Calculated properties

compound; symmetry; case; theory; cell volume per atom [A^3/atom]; experiment
Sn3C3Si2; P3m1; -; r2SCAN; 17; -
CaRh3SiGe; P-6m2, No. 187; -; r2SCAN; 17; -
C3Si; Pmma; -; r2SCAN; 8; -
Zr3SeS5; R3, No. 146; -; rVV10; 24; -
chalcopyrite ZnGeSb2; I-42d, No. 122; -3% isotropic strain within the (001) plane; revPBE0; 28; -
alpha-silver gallate; R-3m, No. 166; at a pressure of 10 GPa; HSE06; 11; AgGaO2 (Pna21) at ambient pressure: volume = 13.59 Å³/atom (293 K, diffraction)
WAlO4; Cmmm; -2% biaxial strain in the (001) plane; PBEsol; 10; unstrained WAlO4 (C2/m): volume = 9.78 Å³/atom (diffraction)
HfIr; P4/mmm; -; r2SCAN; 17; -
Mg3Pt2Cu; Cmmm, No. 65; -; PET-OMat-S (machine-learned potential); 16; -
GeSc2Te4; R-3m, No. 166; -; r2SCAN+rVV10; 29; -
LaAl2Si2; P-3m1, No. 164; -; HSE06; 22; -
ScPd2In2; P-3m1; -; r2SCAN; 20; -